KNaLiAs in R3m by r2SCAN -> shear modulus 13 GPa, Young's modulus 29 GPa
L12 LaSn3 in Pm-3m by r2SCAN -> shear modulus 28 GPa, Young's modulus 73 GPa [experimental value: Young's modulus = 64 GPa (nanoindentation)]